Computed values

GeAs (C2/m)
functional: HSE06 with spin-orbit coupling
Rashba character of the spin texture around the conduction band minimum in HSE06: 0.00 %
HSE06 VBM valley splitting: 0.000 meV
difference between the minimum direct gap and the fundamental gap (HSE06+SOC): 0.12 eV

In18WN20 (P21/m, #11)
functional: r2SCAN
crystallographic density D_x: 6.81 g/cm3
energy relative to competing phases: 30 meV per atom
cohesive energy: 3.87 eV per atom

(011)-oriented Mg2HgSn3I12 surface (P-1, #2)
functional: r2SCAN
specific surface energy: 0.1 J/m²

In2GaN3 (Cmc21)
functional: r2SCANh
formation energy per atom: -0.3 eV per atom

In7As5Te3 (R3m, #160)
functional: HSE06
computed direct band gap: 0.82 eV
computed band-gap energy (incl. SOC): 0.63 eV

NaCuZnIn2Te5 (P212121, #19)
functional: r2SCAN
remark: with most of the surface rearranged
Wulff-shape surface energy Σγ_hkl A_hkl/ΣA_hkl: 0.30 J/m²
dominant facet family's share of the equilibrium crystal shape (ECS) area: 19 %
flatness of the Wulff polyhedron: 1.02
crystal elongation from the Wulff construction: 1.11
sphericity of the equilibrium crystal shape: 0.93
E_f of a 5 nm nanoparticle: -0.457 eV per atom

FeGaB (Pmma)
functional: r2SCAN
mean atomic volume: 11 Å3/atom

CuAsTe (P21/m, #11)
functional: r2SCAN
crystallographic density D_x: 5.57 g/cm3
energy relative to competing phases: 110 meV per atom
cohesive energy: 2.97 eV per atom
electronic density of states at the Fermi level N(E_F): 0.12 per eV per atom

Ti19N21 (Cm, #8)
functional: r2SCAN
B_0: 264 GPa

Si2O3Cl2 (R-3)
functional: r2SCAN+rVV10
formation energy per atom: -2.5 eV per atom

(101)-oriented TiMnAl surface (Imma, #74)
functional: r2SCAN
specific surface energy: 1.8 J/m²

CsSr2LaRu4Ir4Si4As4 (P4mm, #99)
functional: r2SCAN
net spin moment: 0.0 μB/atom

bismuth tungstate (Bi2WO6) (Aea2, #41)
functional: HSE06
formation energy per atom: -1.6 eV per atom
experimental value: Bi2WO6 (Pca21): formation enthalpy -1441 kJ/mol, or -1.659 eV/atom (oxide-melt solution calorimetry)

BaSc3Bi (I4/mmm, #139)
functional: r2SCAN+rVV10
crystallographic density D_x: 5.18 g/cm3
energy relative to competing phases: 60 meV per atom
cohesive energy: 3.95 eV per atom
electronic density of states at the Fermi level N(E_F): 0.52 per eV per atom

(1118)-oriented Ti3AlGeSi4 surface (I41/amd, #141), slab: large
functional: r2SCAN
r²SCAN adsorption energy of H: -0.36 eV

Li3RuIr6 (P-6m2, #187)
functional: r2SCAN+rVV10
B_0: 183 GPa

Cu(N2)(AsF6) (P212121, #19)
functional: r2SCAN+rVV10
shear modulus μ: 6 GPa
elastic modulus: 16 GPa

Ba3Pt2Te (P63/mmc, #194)
functional: r2SCAN+rVV10
crystallographic density D_x: 7.28 g/cm3
energy relative to competing phases: 135 meV per atom
cohesive energy: 4.71 eV per atom

Cd3SnTe5 (P1, #1)
functional: r2SCAN+rVV10
mean atomic volume: 35 Å3/atom

Na2HgGeO4 (Pc, #7)
functional: r2SCAN
mean atomic volume: 15 Å3/atom

ordered MgSn0.6Si0.4P2 (I-4, #82)
functional: r2SCAN+rVV10
B_0: 70 GPa

Ga2GeTe2 (P3m1), (01-14) surface
functional: r2SCAN+rVV10
remark: may be polar
specific surface energy: 0.7 J/m²

ordered NaIn0.4Ga0.6O2 (C2/m, #12)
functional: DD-r2SCANH with spin-orbit coupling
computed energy gap: 5.8 eV

gallium arsenate (GaAsO4) (P2/c, #13)
functional: r2SCAN+rVV10
conduction-band effective mass: 0.26 m_0